Calculated properties

Crystal & Symmetry & System & experimental value & Method & Remark & Result \\
\hline
AlCu2LaSe4 & P3121 & - & - & DFT-r2SCAN & - & bulk elastic modulus 62 GPa \\
Pd7Ni6W5 & Pmmm & V_Ni⁰ center & - & DFT-r2SCAN & - & total magnetic moment change ΔM upon vacancy formation 0.00 μ_B \\
Zr3Tl2N2 & P-3m1 & - & - & DFT-r2SCAN & - & ΔEf -1.1 eV per atom \\
Ru15NbTi16 & Fm-3m & dilute-limit Nb incorporation & - & DFT-r2SCAN & with the Nb on Ti & dopant heat of solution ΔH_sol -0.67 eV; dopant ΔH_sol at saturation -0.05 eV; volume change per dopant atom 2.9 Å^3; Eb (solute–vacancy) 0.27 eV \\
NpSc3Ba4O12 & Im-3m & - & - & DFT-r2SCAN & the magnetic order is undecided & site magnetic moment (max.) 0.89 μ_B; saturation magnetisation μ_0M_s 0.07 T; ferromagnetic stabilization energy relative to the lowest competing magnetic order 3 meV per magnetic atom \\
ZnCuAgSiS4 & I-4 & (211)-oriented surface & - & DFT-r2SCAN & - & surface formation energy 0.5 J m⁻² \\
NiCaGe2 & Cmcm & - & - & DFT-r2SCAN & - & ΔEf -0.6 eV per atom \\
Ir2CsGe2 & I4/mmm & - & - & DFT-r2SCAN & - & energy relative to competing phases 22 meV atom⁻¹; total DOS at the Fermi energy 0.54 per eV per atom \\
BiY3O6 & Ia-3 & - & - & DFT-PBEsol & - & magnetic moment 0.0 μ_B/atom \\
Ir2Ru6V & Cmcm & - & - & DFT-r2SCAN & - & ΔEf -0.2 eV per atom \\
In10MgSe10S6 & C2/m & - & - & r2SCAN+rVV10 & - & theoretical direct gap Eg^dir 0.48 eV \\
TiHfN2 & R-3m & - & - & DFT-r2SCAN & - & weighted surface energy of the Wulff shape 1.56 J m⁻²; surface area fraction of the dominant form on the equilibrium crystal shape 100 %; flatness of the Wulff construction 1.01; elongation of the Wulff shape 1; degree of sphericity of the equilibrium crystal habit 0.81; formation energy of a 5 nm nanoparticle -1.736 eV per atom \\
Sr3SbBr3 & I4132 & - & - & DFT-r2SCAN & - & bulk elastic modulus 18 GPa \\
BiPbLa2 & Pmmn & - & - & r2SCAN+rVV10 & - & volume 35 Å^3/atom \\
ZrPtBa3Se3S3 & Cc & K_Ba center & - & the study of a defect (r2SCAN, against HSE06's band edges, with one trapped carrier's self-interaction removed) & - & formation energy of the defect with the Fermi level at mid-gap, under growth conditions that favour it 0.05 eV \\
Hf3Sn2S8 & Pbam & - & - & r2SCAN+rVV10 & - & shear modulus G 19 GPa; modulus of elasticity in tension 45 GPa \\
cubic NiP2 & Pa-3 & interstitial H & - & DFT-r2SCAN & in a cell of 12 atoms & volume change on inserting one H atom 6.9 Å^3 \\
FeCu2Al7 & P4/mnc & - & volume 14.92 Å³/atom (diffraction) & DFT-r2SCAN & - & volume 14 Å^3/atom \\
Ga7Ir3Nb20 & Pm & - & - & DFT-r2SCAN & - & shear modulus G 85 GPa; modulus of elasticity in tension 223 GPa \\
TiPb3O5 & Pmc21 & - & - & DFT-r2SCAN & - & static k value 22 \\
Ti7Al3B20 & Pmmm & - & - & DFT-r2SCAN & - & volume 8 Å^3/atom \\
RhBiSb & P21/c & - & - & DFT-r2SCAN & - & volume 24 Å^3/atom \\
Ta3Bi2Tl2CsO12 & R-3m & - & - & DFT-r2SCAN & - & ΔEf -2.2 eV per atom \\
Sr4RuO6 & R-3c & (11-20) surface, slab: large & - & the study of adsorption in HSE06 (starting from r2SCAN's structures) & - & HSE06 adsorption energy of H -0.70 eV \\